DFT results

Compound & Symmetry & Case & Theory & Remark & Volume [Å3/atom] & lab value \\
\hline
Sr3GaO & Pm-3m & - & OFR2 & - & 26.3 & - \\
LuTeF & R-3m & - & r²SCAN & - & 23.1 & - \\
rhombohedral TiNa$_{2}$TeO$_{6}$ & R3, rhombohedral & biaxial ε$_{∥}$ = -1.6%, (0001) plane & r²SCAN & - & 12.1 & - \\
orthorhombic Zn$_{3}$BeSeTe$_{3}$ & Amm2, orthorhombic & - & mBEEF & - & 25.8 & - \\
orthorhombic InAl$_{3}$AsBi$_{3}$ & Amm2, orthorhombic & - & PBEsol+SOC & - & 31.0 & - \\
hexagonal KBrCl$_{2}$ & P6$_{3}$/mmc, hexagonal & - & r²SCAN & - & 40.2 & - \\
monoclinic Al$_{2}$CuS$_{3}$Br & Cm, monoclinic & - & PBEsol+U & - & 21.0 & - \\
cubic CdNaCs$_{2}$F$_{6}$ & Fm$\bar{3}$m, cubic & biaxial ε$_{∥}$ = +2.4%, (001) plane & PET-MAD-S 1.6 (machine-learned potential) & - & 18.1 & - \\
rhombohedral In$_{2}$Y$_{2}$BN$_{5}$ & R$\bar{3}$m, rhombohedral & - & r²SCAN & - & 12.0 & - \\
trigonal In$_{4}$N$_{3}$P & P3m1, trigonal & - & PBEsol & - & 17.6 & - \\
Ga4Pb & I4/m & - & HSE06 & - & 21.0 & - \\
rock-salt CdSe & - & - & r2SCAN+D3(BJ) & - & 22.6 & CdSe (P63mc): volume = 28.05 Å³/atom (diffraction) \\
monoclinic ordered Sc$_{0.25}$In$_{0.25}$Al$_{0.5}$N & P2/m, monoclinic & 2 GPa & r²SCAN & - & 10.1 & - \\
tetragonal Ga$_{2}$AgNaTe$_{4}$ & I$\bar{4}$, tetragonal & biaxial ε$_{∥}$ = -1.5%, (001) plane & HSE06 & - & 32.4 & - \\
tetragonal CoNaO$_{2}$ & P4/nmm, tetragonal & - & MACE-MPA-0+D3(BJ) (machine-learned potential) & not the ground state & 12.3 & - \\
TaZr3Ga2 & Fmm2 & - & r²SCAN & - & 19.3 & - \\